Calculated properties

| Crystal | Space group | Method | Result | experiment |
|---|---|---|---|---|
| rhombohedral AlO<sub>6</sub>Sc<sub>3</sub> | #146 | a learned potential, on a structure that the potential relaxed and DFT didn't | V<sub>MLIP</sub> (MLIP-relaxed geometry, not DFT-relaxed) 10.71 A^3/atom; E<sub>f</sub> (MLIP energy and geometry, not DFT-relaxed) -3.780 eV per atom; energy relative to competing phases from a machine-learning potential, on a geometry optimized with the potential but not with DFT 71 meV/atom | - |
| monoclinic Lu<sub>2</sub>O<sub>7</sub>Si<sub>2</sub> | #12 | DFT-HSE06 | average volume per atom 12.6 A^3/atom | volume = 12.51 Å³/atom (293 K, diffraction) |